Simulation summary

Compound	Symmetry	System	Functional	Remark	Result	lab value
InGaSe2	P42/m, #84	-	PET-OMat-S (machine-learned potential)	-	min. optical phonon freq. at Γ (imag. as negative) -35.65 cm⁻¹	-
Ga2SiSe	I-42d, #122	-	HLE16	-	mean clamped-ion dielectric constant 9.680; strong optical absorption onset E_onset at 10 μm⁻¹ 2.161 eV; R at 589 nm 35.59 %; refractive index n (λ = 589 nm) 3.913; absorption index k at 589 nm 0.405; refractive index n (λ = 193 nm) 1.352	-
B-Ta2O5	C2/c, #15	(001) biaxial strain, ε = +1.5%	DFT (r2SCAN)	-	elastic strain energy 4.480 meV/atom; mean in-plane stress σ∥ (positive = tensile) 4.215 GPa	-
CaCdMo2O8	I-4, #82	cell parameters taken from SrCaMo2O8	DFT (r2SCAN)	-	median of the optical transition energies 7.444 eV	-
ScTaN2O	P4mm, #99	pressurized to 10 GPa	DFT (r2SCAN)	-	computed electronic band gap 1.4 eV	-
V5RuGe2	P-4m2	-0.8% uniaxial strain along [100]	DFT (r2SCAN)	-	unit-cell parameter c 4.765 Å; crystallographic density Dx 7.928 g/cm^3; mean NN distance 2.416 Å; shortest Ge–X distance (X in the first shell) 2.605 Å; largest Ge–ligand distance in the first coordination shell 2.696 Å; average Poisson strain 0.192 %	-
LaAu2O4	I41/a, #88	-	GAM	doubtful: it includes the strain energy of another functional's geometry	E_f -1.0 eV/atom	-
Mo2Ni	I4/mcm, #140	cell parameters taken from Nb2Ni	DFT (r2SCAN)	-	mean NN distance 2.515 Å; mean Mo-site bond distance (CN = 15) 2.990 Å	-
C4H6Cl10Si4	P-1, #2	pressurized to 4 GPa	r2SCAN+D3(BJ)	-	harmonic mean of the directional hole effective masses 1.671 m₀	-
Ti5Al2C3	R-3m, #166	uniaxial [11-20] strain of -1%	HISS	-	density of states within about 0.2 eV of the Fermi energy 0.214 states/eV per atom; elastic strain energy 1.557 meV/atom; σ (uniaxial, tension positive) -3.886 GPa	-
Hf2VNi3	R-3m, #166	-	DFT (LDA)	-	E_f -0.4 eV/atom	-
CaAsO3	R-3, #148	-	DFT (PBEsol)	-	V/N 12 Å3/atom	-
ZrV2C	Cmcm	+2.4% biaxial strain in the (010) plane, other dimensions held	PET-OMat-S (machine-learned potential)	-	elastic strain energy 20.63 meV/atom; mean in-plane stress σ∥ (positive = tensile) 10.29 GPa	-
Ba2BiBr	R-3m, #166	-	SevenNet-l3i5 (machine-learned potential)	-	elastic stiffness constant C44 12.39 GPa; Poisson's ratio from the Hill-averaged bulk and shear moduli 0.333; polycrystalline longitudinal sound velocity 2.313 km/s; S-wave velocity of the polycrystalline material 1.158 km/s; Debye temperature derived from elastic moduli 110.9 K	-
Sc3IrCuNiAl3	P-62m, #189	-	DFT (PBEsol)	-	V/N 16 Å3/atom	-
Sb2O3	P21/c, #14	-	rev-vdW-DF2	-	V/N 17 Å3/atom	Sb2O3 (Fd-3m): volume = 17.10 Å³/atom (diffraction)